First-principles data

## Ag2MnGeTe4 (space group #121), (110) facet
r2SCAN results
remark: may be polar
γ_surf: 0.3 J m-2

## Cd3Te2S (space group #156)
r2SCAN results
mean atomic volume: 32 Å^3/atom

## FeCo4Al3 (space group Im-3m)
r2SCAN, at 300 K with vibrations results
phonon-corrected volume V at 300 K from the r2SCAN meta-GGA: 11.41 Å^3/atom

## Ca3Au (space group #62), (021) facet
r2SCAN+rVV10 results
γ_surf: 0.7 J m-2

## Rb2SiS3 (space group C2/m)
HSE06 results
mean atomic volume: 31 Å^3/atom
observed: volume = 29.48 Å³/atom (296 K, diffraction)

## Al5As3Se3 (space group #8)
r2SCAN results
E_f: -0.8 eV/atom

## LiBa2Fe2N3 (space group #15)
r2SCAN, quasi-harmonic to first order results
direction-averaged linear expansion coefficient α_L(300 K) computed with the r2SCAN functional: 12.4 10⁻⁶/K
mean α_L (r²SCAN, 300–1000 K): 13.68 10⁻⁶/K
r2SCAN-calculated mean Grüneisen constant at 300 K: 1.23
thermal pressure coefficient αK_T at 300 K calculated with r²SCAN: 2.45 MPa/K

## CuIn3Se5 (space group #1)
r2SCAN results
calculated density: 5.41 g cm⁻³
signed distance to the hull of all other phases (positive above): 5 meV per atom
cohesive energy: 3.27 eV/atom

## LaHfSbO6 (space group #149)
HSE06 results
total magnetic moment per atom: 0.0 μ_B/atom

## Re4As5S4 (space group #216)
r2SCAN, for the best-conducting or the mean polarisation results
photon energy at which the interband ε_2 reaches 1 for the best-conducting or the mean polarization: 0.39 eV

## Y4AsTe3 (space group #65), (201) facet
r2SCAN+rVV10 results
work function φ: 3.0 eV

## MgBe2Se3 (space group #36), temperature: 300
r2SCAN results
lattice thermal conductivity along the most conductive direction at 300 K (BTE, r2SCAN): 21.14 W/m·K
average lattice thermal conductivity κ_L at 300 K without isotope scattering (Boltzmann transport equation, r2SCAN): 22.48 W/m·K
4ph scattering rate Γ_4ph normalised by the total rate for heat-carrying modes at 300 K (BTE with r2SCAN force constants): 6.8 %
phonon MFP at 50% of cumulative κ_L at 300 K from the Boltzmann transport equation with r2SCAN: 188.2 nm
lattice thermal conductivity along the a axis at 300 K from the Boltzmann transport equation with r2SCAN: 18.37 W/m·K
b-axis lattice thermal conductivity at 300 K from the Boltzmann transport equation with r2SCAN: 20.97 W/m·K